Formula & Space group & Functional & Remark & E_f [eV/atom] & observed \\
\hline
LaBiV2O7 & Imma & PBE+U & - & -2.64 & - \\
In3Al2GaO9 & P-3m1 & MACE-MPA-0 (machine-learned potential) & - & -1.79 & - \\
NbReS2Se2 & P3m1 & SevenNet-l3i5 (machine-learned potential) & doubtful: it includes the strain energy of another functional's geometry & -0.55 & - \\
LiRhIn2 & Fm-3m & WC & - & -0.45 & - \\
Cd4SSe2Te & Pm & PBE & - & -0.56 & - \\
LuInGa2O6 & P-3m1 & SevenNet-0+D3(BJ) (machine-learned potential) & - & -2.36 & - \\
LiNa2CuTe2 & P-6m2 & r2SCAN+D3(BJ)-ATM & - & -0.85 & - \\
CoNi3Si8 & Cmmm & PBE & - & -0.40 & - \\
TiNi2Al & Fm-3m & PBEsol & - & -0.64 & - \\
In2GaP2As & Imm2 & r²SCAN & - & -0.41 & - \\
In5Ga3 & Pmmm & revPBE+D3(BJ) & doubtful: it includes the strain energy of another functional's geometry & 0.03 & - \\
NiPtSe2 & P-3m1 & MACE-MPA-0 (machine-learned potential) & - & -0.16 & - \\
cubic perovskite SrRuO3 & - & PBEsol & - & -1.85 & - \\
TiTaO4 & P-4m2 & PBEsol & - & -2.82 & - \\
GeBiSbSe4 & I-4m2 & PBEsol & - & -0.20 & - \\
GaAl6BSb8 & P-42m & PBE & - & -0.05 & - \\
Ca3NAs & Pnma & PET-OMat-S (machine-learned potential) & - & -1.12 & - \\
Ir3CuAl12 & Pmm2 & PET-OMat-S (machine-learned potential) & - & -0.48 & - \\
CuGaO2 & R3m & r²SCAN & doubtful: it includes the strain energy of another functional's geometry & -1.19 & - \\
Mg5Zn2O7 & C2/m & r²SCAN & - & -2.56 & - \\
TiSnS3Se & P3m1 & MACE-MPA-0+D3(BJ) (machine-learned potential) & - & -0.88 & - \\
GdInGa2O6 & Cm & PBE & - & -2.08 & - \\
W3TaGeSi7 & Imm2 & r²SCAN & doubtful: it includes the strain energy of another functional's geometry & -0.26 & - \\
wurtzite HgS & - & PBEsol & doubtful: it includes the strain energy of another functional's geometry & -0.22 & HgS (P3121): formation enthalpy = -58.2 kJ/mol, or -0.302 eV/atom (298 K, red form) \\
In5BN6 & P31m & r²SCAN & - & -0.12 & - \\
Fe5Pt3Ni2 & P2/m & LDA & doubtful & -0.08 & - \\
TlAlF4 & I4/mcm & LDA & - & -3.28 & - \\
pyrite-type PtSb2 & - & PET-OMAD-S (machine-learned potential) & - & -0.49 & formation enthalpy = -159.6 kJ/mol (powder, high-temperature direct synthesis calorimetry) \\
ZrSi3O8 & Fmm2 & PBE & doubtful: it includes the strain energy of another functional's geometry & -2.81 & - \\
TaTiC & P-3m1 & SCAN & - & -0.64 & - \\
TaNiAl2 & I-4m2 & SCAN & doubtful: it includes the strain energy of another functional's geometry & -0.25 & - \\
Mn3NiN & Pm-3m & RPBE & doubtful & -0.14 & - \\